When galena (PbS) [Fm-3m] (+1.5% biaxial strain in the (001) plane) is calculated with GW (G₀W₀@PBE), the calculated band gap is 0.8 eV. Measurements on unstrained PbS (Fm-3m) find a band gap of 0.4 eV (298 K).

We ran RPBE on Cu [No. 225] (+0.8% (001) biaxial strain) and found that its resistivity times mean free path, ρλ (in the basal plane) is 6.924 10⁻¹⁶ Ω m², its resistivity times mean free path, ρλ (along c) is 6.975 10⁻¹⁶ Ω m², its energy relative to the unstrained cell is 0.323 meV/atom and its mean in-plane stress, positive in tension is 0.670 GPa.

We ran PET-OMAD-S (machine-learned potential) on Ag1 In1 Se2 [No. 166] and found that its bulk modulus is 69 GPa. When Ag1 In1 Se2 (chalcopyrite, I-42d) is measured, the bulk modulus is 42 GPa.

When Al3 Ni1 Pt1 Rh1 [No. 99] is calculated with SevenNet-l3i5 (machine-learned potential), the lowest optical phonon at the zone centre (negative if imaginary) is 55.68 cm⁻¹.

When alpha-Pt₂Si (+3% (001) biaxial strain) is calculated with DFT (PBEsol), the calculated band gap is 0.0 eV.

When CuCd [P4/mmm] is calculated with DFT-LDA, the volume is 15 Å³/atom.

We ran PBEsol on HSE06 bands + spin-orbit coupling on orthorhombic SiS₂ [No. 72] (ε_[100] = +3.6%, uniaxial) and found that its electron mobility at 300 K (mean over directions) is 68.80 cm²/(V s), its electron mobility at 300 K (along the stress) is 82.77 cm²/(V s), its electron mobility at 300 K (across the stress, on average) is 61.82 cm²/(V s), its hole mobility at 300 K (mean over directions) is 28.88 cm²/(V s), its hole mobility at 300 K (along the stress) is 35.30 cm²/(V s) and its hole mobility at 300 K (across the stress, on average) is 25.67 cm²/(V s).

We ran DFT (PBE) on Ca2 N1 Sb1 Sr1 [No. 123] and found that its energy of formation is -1.0 eV/atom.

When Pd5 Sr1 [No. 191] is calculated with DFT (PBEsol), the density of states within about 0.2 eV of the Fermi level is 0.932 states/eV per atom, the shear modulus (Hill average) is 55.83 GPa, the Young's modulus (Hill average) is 146.5 GPa, the elastic constant C11 is 185.0 GPa, the elastic constant C12 is 88.28 GPa and the elastic constant C13 is 96.19 GPa.

When fcc Ag is calculated with SCC-DFTB (tight binding), the volume is 19 Å³/atom. Experimentally, it has a volume of 17.05 Å³/atom (293 K, diffraction).

We ran GW (G₀W₀@PBEsol) on half-Heusler YNiSb and found that its calculated band gap is 0.8 eV.

When Ge1 Li1 Y1 [No. 186] is calculated with r2SCAN+D3(BJ)-ATM+SOC, the density of states within about 0.2 eV of the Fermi level is 0.143 states/eV per atom.